Computed values

r2SCAN meta-GGA gives plutonium (Pu) (Fddd) ((010) plane strained biaxially by +3.6%) a volume of 18 Å³/atom. Experimentally, unstrained Pu (P21/m) has a volume of 20.03 Å³/atom (diffraction).
SCC-DFTB+LJ (tight binding) gives C20H20S2 (P-1) (remark: doubtful) a mean electron mass of 7.48 m_e.
DFT (PBEsol) predicts that Cs1 F6 In2 K1 (R3) ((101̄0) plane strained biaxially by +2.4%) has an energy relative to the unstrained cell of 0.740 meV/atom and a mean in-plane stress, positive in tension of 0.738 GPa.
r2SCAN+rVV10 gives C₁₈H₄F₄N₄S₄ (P1̄) (external pressure of 3 GPa) (remark: doubtful) a mean electron mass of 1.40 m_e.
rVV10 predicts that C₈H₁₄O₄ (P1) ((010) plane strained biaxially by -0.5%) (remark: doubtful: the cell may not be fully relaxed) has a strain normal to the (010) plane of 0.476 %.
HLE17 gives In3Al2N4Sb (R3m) (at 4.5 GPa) a density of states within about 0.2 eV of the Fermi level of 0.101 states/eV per atom.
DFT-LDA gives Cd3 S2 Te1 (Cm) (atomic ordering with Cm symmetry) (remark: doubtful: it includes the strain energy of another functional's geometry) an energy relative to the Imm2 order of -0.026 meV/atom.
MVS predicts that Pd6Se (R-3m) (+2% uniaxial strain along [1-100]) (remark: doubtful: the average over energy may be far from the value at the Fermi level itself, and can even change the other way) has a density of states within about 0.2 eV of the Fermi level of 0.850 states/eV per atom.